Formula	Symmetry	System	experiment	Method	Remark	Result
BaSi$_2$	No. 191	ε_[11-20] = -1%, uniaxial	unstrained BaSi2 (P6/mmm): volume 26.87 Å³/atom (diffraction)	DFT (PBEsol)	-	volume 24.1 Å³ per atom
Al$_2$InN$_4$Sc	No. 10	at 4 GPa	-	r2SCAN meta-GGA	-	minimum optical phonon frequency ω$_{min}$ at the Γ point (imaginary modes negative) 162.9 cm⁻¹; isotropic average of the lattice thermal conductivity tensor at 300 K 17.36 W m⁻¹ K⁻¹; average κ$_L$ at 300 K (isotopically pure) 17.38 W m⁻¹ K⁻¹
Hf$_2$NiRu$_3$	No. 166	-	-	PET-OMat-S (machine-learned potential)	-	bulk modulus K 208 GPa
stannite Cu2CdGeSe4	I-42m	-	-	DFT-LDA	-	volume 22.1 Å³ per atom
LiBa4AgC2O10	I-42m	-	-	DFT (PBEsol)	-	m$_e$* 1.78 mₑ
Co3ZnAl2	P4/mmm	-	-	SCAN	-	electronic DOS in a window of about ±0.2 eV centered on the Fermi energy 0.302 states/eV per atom
BeGeNa$_2$SSe$_3$	No. 1	(001) biaxial strain, ε = +1.5%	-	DFT (PBEsol)	-	volume 23.3 Å³ per atom
VWZr	No. 74	-	-	DFT (PBEsol)	-	electron-phonon resistivity at 300 K 29.4 μΩ·cm
CSi$_5$	No. 156	(0001) biaxial strain, ε = -0.8%	-	HSE06 hybrid DFT	-	electronic DOS in a window of about ±0.2 eV centered on the Fermi energy 0.026 states/eV per atom; E$_{strained}$ − E$_{unstrained}$ 1.605 meV atom⁻¹; half-trace of the in-plane stress tensor (compression negative) -1.934 GPa
BiO$_3$Y	No. 148	-	BiO3Y (defective fluorite-type cubic, Fm-3m): smallest direct gap 3.6 eV (film, spectroscopic ellipsometry and optical transmission)	revTPSS	-	calculated E$_g$^dir 2.725 eV
Al$_6$AsP$_3$Sb$_2$	No. 156	in the Ga$_6$P$_3$AsSb$_2$ lattice	-	DFT-LDA	-	calculated E$_g$^dir 0.652 eV
N$_3$OS$_2$Y$_6$	No. 12	-	-	DFT-LDA	-	electronic DOS in a window of about ±0.4 eV centered on the Fermi energy 0.275 states/eV per atom
B1 OZn	-	-	OZn (adamantine, P63mc): band gap 3.3 eV (300 K)	mTASK	-	calculated E$_g$^dir 3.770 eV
Al$_5$N$_6$Sc	No. 157	-	-	DFT-LDA	doubtful: it includes the strain energy of another functional's geometry	E$_{form}$ -1.71 eV atom⁻¹
Ca$_2$OS	No. 166	-	-	MACE-MPA-0 (machine-learned potential)	-	volume 18.3 Å³ per atom
LaS$_2$	No. 12	-	-	DFT-LDA	-	calculated E$_g$^dir 2.292 eV